Calculated properties

DFT-PBEsol gives KCsH₂I₄ (#97) a formation enthalpy of -0.93 eV/atom.
rSCAN predicts that In₄PAs₃ (#38) has a formation enthalpy of -0.38 eV/atom.
RPA@r2SCAN predicts that WMoPt2 (P4/mmm) has a formation enthalpy of -0.26 eV/atom.
DFT (LDA) predicts that InMgAsSe (#160) (remark: doubtful: it includes the strain energy of another functional's geometry) has a formation enthalpy of -0.66 eV/atom.
As measured, PbCsI3 (Pnma) has a formation enthalpy of -538.9 kJ/mol, or -1.117 eV/atom (solution calorimetry in DMSO). LAK gives PbCsI₃ (#63) a formation enthalpy of -1.40 eV/atom.
PET-OMAD-S (machine-learned potential) predicts that Al₇N₃As₃Sb (#44) has a formation enthalpy of -0.51 eV/atom.
PET-OMAD-S (machine-learned potential) gives ScLa₅As₆ (#12) a formation enthalpy of -1.36 eV/atom.
r2SCAN+rVV10 gives CrTa4NbB6 (P2/m) a formation enthalpy of -0.54 eV/atom.
DFT-r2SCAN predicts that Mg5S3Se2 (Immm) (remark: doubtful: it includes the strain energy of another functional's geometry) has a formation enthalpy of -1.58 eV/atom.
DFT (LDA) gives C28H14O6 (P21/c) (remark: doubtful: it includes the strain energy of another functional's geometry) a formation enthalpy of -0.23 eV/atom.
DFT-HSE06 predicts that AlCrAc₂O₆ (#123) (remark: not the ground state) has a formation enthalpy of -3.22 eV/atom.
When Zn3As2 (phase not stated) is measured, the formation enthalpy is -133.9 kJ/mol, or -0.2776 eV/atom (298 K). MACE-MPA-0 (machine-learned potential) gives Zn₃As₂ (#164) a formation enthalpy of -0.06 eV/atom.